Calculated properties

| Crystal | Symmetry | Case | Method | Remark | Volume [Å³/atom] | lab value |
|---|---|---|---|---|---|---|
| antiperovskite Sc3SnC | - | - | RPBE | - | 19.2 | - |
| tetragonal Ge3Sn | #115 | - | GFN1-xTB (tight binding) | - | 26.1 | - |
| monoclinic SnSiO4 | #5 | under 2 GPa pressure | rigid-ion Morse (force field) | doubtful: it relaxed to a cell whose proportions differ from the given one's by over 8% | 17.7 | - |
| orthorhombic Hf3SnO8 | #25 | - | DFT (PBE) | - | 11.4 | - |
| trigonal Pb2SnZr3O9 | #164 | - | DFT (r2SCAN) | - | 14.5 | - |
| trigonal In3GaTe4 | #156 | - | PET-OMAD-S+D3(BJ) (machine-learned potential) | - | 31.4 | - |
| monoclinic LaScO3 | #10 | - | DFT (PBEsol) | - | 13.8 | LaScO3 (Pnma): volume 13.31 Å³/atom (diffraction) |
| monoclinic Pt2Ni2GeSi3 | #6 | - | PET-OMat-S (machine-learned potential) | - | 14.1 | - |
| 2H-AgNiO2 | #194 | - | DFT (r2SCAN) | - | 11.3 | AgNiO2 (R-3m): volume 11.45 Å³/atom (diffraction) |
| monoclinic Zn4S3Se | #6 | - | DFT (PBEsol) | - | 20.0 | - |
| tetragonal CoNi3Ge2Si2 | #99 | -0.8% strain applied along the [001] axis | SevenNet-0 (machine-learned potential) | - | 12.4 | - |
| D03 TaW3 | - | - | RPBE | - | 16.6 | - |
| NbMoN2 | Pmm2 | -3.6% biaxial strain in the (001) plane | PET-OMat-S (machine-learned potential) | - | 10.1 | - |
| Nb | - | - | DFT (PBE) | - | 18.1 | volume 17.98 Å³/atom (diffraction) |
| rhombohedral Zn2SnGeO6 | #146 | (10-10) in-plane biaxial strain of +0.8% | DFT (PBEsol) | - | 10.5 | - |
| orthorhombic Zr2O3S | #25 | - | SevenNet-0+D3(BJ) (machine-learned potential) | doubtful: it relaxed to a cell whose proportions differ from the given one's by over 8% | 15.8 | - |